- BaSnBiTaO₆ (No. 8): SevenNet-0 (machine-learned potential) bulk modulus 68 GPa
- CaPdSi (P4/nmm): MACE-MPA-0 (machine-learned potential) bulk modulus 70 GPa
- Na₄GaICl₄ (No. 12): PET-MAD-S 1.6 (machine-learned potential) bulk modulus 22 GPa
- Ti₃Ru₂Ir (No. 123): DFT-PBEsol bulk modulus 237 GPa
- K₂BiF₆ (No. 164): SevenNet-0 (machine-learned potential) bulk modulus 20 GPa
- MgBeSi₂As₄ (No. 82): DFT-r2SCAN bulk modulus 74 GPa
- BAl₃P₃As (No. 25): DFT-PBEsol bulk modulus 94 GPa
- MnFeAl (No. 129): PET-OMat-S (machine-learned potential) bulk modulus 165 GPa
- InGaAlBAs₃N (No. 1): PET-MAD-S 1.6 (machine-learned potential) bulk modulus 93 GPa
- Li₂Pb₂S₃ (No. 12): PET-OMAD-S (machine-learned potential) bulk modulus 27 GPa
- Rb2CdZnP2 (P-6m2): PET-MAD-S 1.6+D3(BJ) (machine-learned potential) bulk modulus 39 GPa
- InAl₂Se₃ (No. 12): PET-OMat-S+D3(BJ) (machine-learned potential) bulk modulus 23 GPa
- CaSbN (P21/m): DFT-HSE06 bulk modulus 58 GPa
- In₄N₃P (No. 8): PET-OMAD-S (machine-learned potential) bulk modulus 104 GPa
- ordered Li₀.₅K₀.₅AlS₂ (No. 82): PET-MAD-S 1.6 (machine-learned potential) bulk modulus 36 GPa
- Sc2In2AlN5 (R3m): DFT-PBEsol bulk modulus 205 GPa
- 1T-NiTe2 (P-3m1): PET-OMAD-S (machine-learned potential) bulk modulus 67 GPa [experimental value: bulk modulus 53.3 GPa (synchrotron powder XRD at room temperature)]
- Nb₄Co₃Ir (No. 139): DFT-PBEsol bulk modulus 238 GPa
- Ta₆GaSb (No. 200): DFT-PBEsol bulk modulus 197 GPa
- TiNi₅Sb (No. 123): PET-OMat-S (machine-learned potential) bulk modulus 153 GPa
- ordered CdSiP₁.₅As₀.₅ (No. 5): DFT-r2SCAN bulk modulus 80 GPa
- ordered Mg₀.₂₅Cd₀.₅Hg₀.₂₅Se (No. 121): DFT-PBEsol bulk modulus 50 GPa
- Mg₂PtGaO₆ (No. 146): MACE-MPA-0 (machine-learned potential) bulk modulus 156 GPa
- HfAg₂ (No. 129): HISS bulk modulus 100 GPa
- AlGaP2Te6Se2 (P1): PET-OMat-S (machine-learned potential) bulk modulus 13 GPa
- Ga₂Al₄N₅As (No. 8): PET-OMat-S (machine-learned potential) bulk modulus 144 GPa
- TiNi₂B₂ (No. 139): DFT-PBEsol bulk modulus 260 GPa
- Co₂GaBiO₆ (No. 146): DFT-PBEsol (remark: not the ground state) bulk modulus 164 GPa
- ordered Zn₀.₅Cd₀.₅S₀.₂₅Te₀.₇₅ (No. 5): Stillinger-Weber (force field) bulk modulus 57 GPa
- Ti₂TaVC₄ (No. 166): DFT-PBEsol bulk modulus 298 GPa
- LaCo₂PtAl₂ (No. 66): DFT-HSE06 bulk modulus 139 GPa
- InO (No. 139): DFT-PBEsol bulk modulus 92 GPa